Calculated properties

molybdenum(IV) oxide in Pa3̄, No. 205
functional: r2SCAN
heat of formation: -1.97 eV atom⁻¹
experiment: MoO2 (P21/c): formation enthalpy = -588.9 kJ/mol (298 K)

MgLaAgPb₂ in I4̄m2, No. 119
functional: PBEsol
heat of formation: -0.30 eV atom⁻¹

HfGeSe₄ in I4₁/a, No. 88
functional: SevenNet-l3i5 (machine-learned potential)
heat of formation: -0.65 eV atom⁻¹

scandium orthoarsenate in P2₁/c, No. 14
functional: PBEsol
heat of formation: -2.28 eV atom⁻¹

Pd₅AuSb in P4/mmm, No. 123
functional: HSE06
remark: doubtful: it includes the strain energy of another functional's geometry
heat of formation: -0.38 eV atom⁻¹

B₂AsBi in R3m, No. 160
functional: HSE06
heat of formation: 0.46 eV atom⁻¹

MgCs₂SiTeSe₃ in Cm, No. 8
functional: r2SCAN
heat of formation: -1.12 eV atom⁻¹

magnesium hexafluorostannate in P3̄1c, No. 163
functional: SevenNet-0 (machine-learned potential)
heat of formation: -2.86 eV atom⁻¹

Pt₂Zr₂O in P4/mmm, No. 123
functional: r2SCAN
heat of formation: -1.28 eV atom⁻¹

CsPbI3 in Cmcm
functional: HSE06
heat of formation: -1.21 eV atom⁻¹
experiment: CsPbI3 (Pnma): formation enthalpy = -538.9 kJ/mol (solution calorimetry in DMSO)

Ag₂PbS₃ in Cc, No. 9
functional: r2SCAN+rVV10
remark: doubtful: it includes the strain energy of another functional's geometry
heat of formation: -0.19 eV atom⁻¹

Ti₄PbSiN₂ in P6̄m2, No. 187
functional: HSE06
heat of formation: -1.09 eV atom⁻¹

Sr₂TiBiSe₆ in R3̄, No. 148
functional: MACE-MPA-0 (machine-learned potential)
heat of formation: -1.09 eV atom⁻¹

V₂Co in P3̄m1, No. 164
functional: RPA@PBEsol
remark: doubtful: it includes the strain energy of another functional's geometry
heat of formation: -0.07 eV atom⁻¹

CoNiV₂Sb₄ in P312, No. 149
functional: GAM
remark: doubtful: it includes the strain energy of another functional's geometry
heat of formation: 0.23 eV atom⁻¹

C₂H₄Sb₄ in P2₁/c, No. 14
functional: SevenNet-l3i5 (machine-learned potential)
remark: doubtful: it includes the strain energy of another functional's geometry
heat of formation: 0.72 eV atom⁻¹

BaY2Se3 in P-3m1, P-3m1 order
functional: PBEsol
heat of formation: -1.90 eV atom⁻¹

CaCuOS in P4/nmm, No. 129
functional: PBEsol
heat of formation: -1.13 eV atom⁻¹

Ti₈Ni in I4/mmm, No. 139
functional: r2SCAN
heat of formation: 0.02 eV atom⁻¹

MgPd₂Ga in Fm3̄m, No. 225
functional: HSE06
heat of formation: -0.87 eV atom⁻¹

V₅ReFe₄ in P4/mmm, No. 123
functional: PBEsol
heat of formation: -0.18 eV atom⁻¹

LaIrPtSi₂ in P4/nmm, No. 129
functional: r2SCAN+rVV10
heat of formation: -1.18 eV atom⁻¹

Zr₂MoGe₆ in C222, No. 21
functional: LDA
heat of formation: -0.49 eV atom⁻¹

In₂TeSe in P6₃mc, No. 186
functional: LDA
heat of formation: -0.37 eV atom⁻¹

NaK₃ZrSe₂S₂ in Cmm2, No. 35
functional: PET-MAD-S 1.6+D3(BJ) (machine-learned potential)
heat of formation: -1.39 eV atom⁻¹

Zr₂FeSi₃ in P6₃/mmc, No. 194
functional: SevenNet-0 (machine-learned potential)
heat of formation: -0.75 eV atom⁻¹

Fe₆Ga₂Al in C2/m, No. 12
functional: MACE-MPA-0 (machine-learned potential)
heat of formation: -0.12 eV atom⁻¹

Ti₄CrMoNi₂ in P4/mmm, No. 123
functional: OFR2
heat of formation: -0.24 eV atom⁻¹

ZrMo₃S₂Te₆ in P3m1, No. 156
functional: HSE06
remark: doubtful: it includes the strain energy of another functional's geometry
heat of formation: -0.50 eV atom⁻¹

NaLiGaSbS₄ in P2/m, No. 10
functional: HSE06
heat of formation: -0.77 eV atom⁻¹

Mg₂Si₃ in Pnnm, No. 58
functional: PBEsol
heat of formation: 0.23 eV atom⁻¹

CaCdZnSi₂ in I4̄m2, No. 119
functional: RPA@r2SCAN
heat of formation: -0.15 eV atom⁻¹